With PBEsol+DMFT, we obtain for CoNiAgIr [Pmm2] (on the lattice of CoNiAgCu) a maximum dynamically screened moment of a d shell in the paramagnetic state of 1.101 μB, a max. d-shell μ_inst of 1.726 μB and a m*/m_band of 2.400.

With rVV10, we obtain for Ti2Pt2S3Se5 [Pm, monoclinic] (+2.25% [001] uniaxial strain, lateral dimensions fixed) a computed band gap of 0.0 eV.

With r2SCAN+D3(BJ), we obtain for tetradymite-type Bi2Te2Se [R-3m] (+1.5% uniaxial strain along [1-100]) (remark: without LO-TO splitting) a maximum zone-center phonon frequency (no LO-TO splitting) of 153 1/cm. In experiments on Bi2Te2Se (R-3m), the highest zone-centre phonon is 155 cm⁻¹ (at 10 K, by Raman scattering, on a single crystal).

Calculations on GaAlS2Se [Cm] (+1% biaxial strain in the (100) plane) with GW (G₀W₀@HSE06) yield a computed minimum direct band gap of 3.767 eV.

Calculations on Sr2Bi2S5 [C2/m, monoclinic] with AM05 yield a formation energy per atom of -1.1 eV per atom.

With PET-MAD-S 1.6 (machine-learned potential), we obtain for MgAgP [P4/nmm, tetragonal] a lowest ω_opt(Γ) (< 0 if imaginary) of 42.23 1/cm.

Calculations on CsErS2 [R-3m] (+2.4% biaxial strain in the (0001) plane, other dimensions held) with PET-OMat-S (machine-learned potential) yield a lowest ω_opt(Γ) (< 0 if imaginary) of 47.71 1/cm.

With r2SCAN+rVV10, we obtain for delafossite copper(I) aluminate [R-3m, rhombohedral] (+3% biaxial strain parallel to (10-10)) a strain-induced change in total energy of 26.05 meV atom⁻¹ and a ⟨σ_∥⟩ (tension positive) of 13.36 GPa.

Calculations on BaAuAl6 [P4/mmm, tetragonal] with SOGGA yield a formation energy per atom of -0.3 eV per atom.

Calculations on Na2YAgI2Br4 [P1, triclinic] with LDA yield an electron effective mass m* of 0.88 m_e.

Calculations on NaAg3ZrSe4 [P-43m] with MS1 yield a direction-averaged hole mass m_h (harmonic mean) of 0.645 m_e.

Calculations on CsRbLa2O4 [P-6m2] (+3% biaxial strain in the (0001) plane) with r2SCAN+D3(BJ) yield a computed band gap of 3.6 eV.

Calculations on Sc5GaN6 [P2/m, monoclinic] with HSE yield a computed minimum direct band gap of 1.339 eV and a direction-averaged hole mass m_h (harmonic mean) of 0.395 m_e.

Calculations on CaFeMnP2 [I-4m2, tetragonal] with r²SCAN yield a computed band gap of 0.0 eV.

With MS1, we obtain for MgBeGe2P4 [I-4] an atomic volume of 20 Å3/atom.

With rVV10, we obtain for Hf2TiSe4Te2 [P3m1, trigonal] (applied [11-20]–[0001] shear of +2.25%) a computed band gap of 0.0 eV.

Calculations on ordered Ba0.5Sr0.5 [P-3m1, trigonal] with r2SCAN-L yield an atomic volume of 60 Å3/atom.

With r²SCAN, we obtain for CaYPt4In2 [P-6m2, hexagonal] a room-temperature resistivity of 17 uOhm cm.

With SOGGA11, we obtain for Al3InNP2As [Pm, monoclinic] a computed band gap of 0.0 eV.

With GGA-PBEsol, we obtain for ScIn2AlN4 [Cmmm, orthorhombic] (1.5 GPa) a lowest ω_opt(Γ) (< 0 if imaginary) of 109.1 1/cm.

With PBE0, we obtain for lithium hydrogen selenide [Ama2, orthorhombic] (remark: without LO-TO splitting) a maximum zone-center phonon frequency (no LO-TO splitting) of 2403 1/cm.

Calculations on V3Mo2 [R-3m, rhombohedral] (-2.25% [0001] uniaxial strain, lateral dimensions fixed) with r²SCAN yield a ⟨d_NN⟩ of 2.590 Å, a shortest Mo–neighbor distance in the first coordination shell of 2.585 Å and a longest Mo bond length in the first coordination shell of 2.649 Å.

With SevenNet-0 (machine-learned potential), we obtain for ScMo5 [C2/m] (-1.5% biaxial strain in the (001) plane) an atomic volume of 17 Å3/atom.

With HSE, we obtain for SnGe2SiO8 [Immm, orthorhombic] a cell parameter a of 5.798 Å, a b of 6.234 Å, a c of 6.368 Å, a calculated density of 6.060 g/cm3 and a ⟨d_NN⟩ of 1.839 Å.

Calculations on dizirconium carbide [P-31m, trigonal] with PET-OMAD-S (machine-learned potential) yield a lowest ω_opt(Γ) (< 0 if imaginary) of 132.8 1/cm.

Calculations on NbMo3 [Fm-3m] with MS0 yield a formation energy per atom of -0.1 eV per atom.

With PBEsol+DMFT, we obtain for Ba2PdO4 [Cmmm, orthorhombic] a maximum dynamically screened moment of a d shell in the paramagnetic state of 0.008 μB and a max. d-shell μ_inst of 1.117 μB.

With HSE, we obtain for ordered Mg0.5Cd0.5Pd [Fm-3m, cubic] (with the lattice vectors of MgPd2Cu) a density of states within about 0.2 eV of the Fermi energy of 0.315 states/eV per atom and a ⟨v_F⟩ of 9.636 10⁵ m/s.

Calculations on Sr3VAsO8 [R3m, rhombohedral] with HISS yield a computed minimum direct band gap of 6.680 eV.

With HSE, we obtain for Rh2PtCoAl4 [R-3m, rhombohedral] a bulk modulus B_0 of 192 GPa.

With LDA, we obtain for NiAl4Si [P4/mmm, tetragonal] a density of states within about 0.2 eV of the Fermi energy of 0.329 states/eV per atom.

With SevenNet-0 (machine-learned potential), we obtain for Sr2B2S5 [P1, triclinic] a bulk modulus B_0 of 24 GPa.